First-principles data

GeSi5N8 in Pm, -4.5% biaxial strain in the (001) plane by GFN1-xTB (tight binding) => atomic volume 11.0 A^3/atom
ordered Mg0.5Cd0.5S in R-3m, No. 166, +1.5% biaxial strain in the (0001) plane by DFT-LDA => atomic volume 18.7 A^3/atom
ordered SnS0.5Se1.5 in P3m1, No. 156 by DFT-LDA => atomic volume 23.7 A^3/atom
rock-salt TaC in Fm-3m by SevenNet-l3i5 (machine-learned potential) => atomic volume 11.2 A^3/atom; vs experiment: volume 11.04 Å³/atom (diffraction)
PtNi3Ge4 in Pm, No. 6, +3% biaxial strain in the (001) plane by PET-OMat-S (machine-learned potential) => atomic volume 14.8 A^3/atom
CuPt-ordered In0.5Ga0.5Sb by PET-MAD-S 1.6 (machine-learned potential) => atomic volume 32.0 A^3/atom
SnSb2O6 in R3, No. 146, +1.5% uniaxial strain along [11-20] by DFT-LDA => atomic volume 14.6 A^3/atom
ZrSe2 in P42/nmc, No. 137 by DFT (PBEsol) => atomic volume 23.2 A^3/atom